Simulation summary

tetragonal magnesium silicon arsenide (space group P-42c, No. 112) / HSE06 hybrid DFT / theoretical energy gap 1.02 eV; vs measured: MgSiAs2 (I-42d): optical gap 1.83 eV (at an unstated temperature)
orthorhombic SnScSbO$_{6}$ (space group Cmmm, No. 65) / r2SCAN meta-GGA / theoretical energy gap 2.07 eV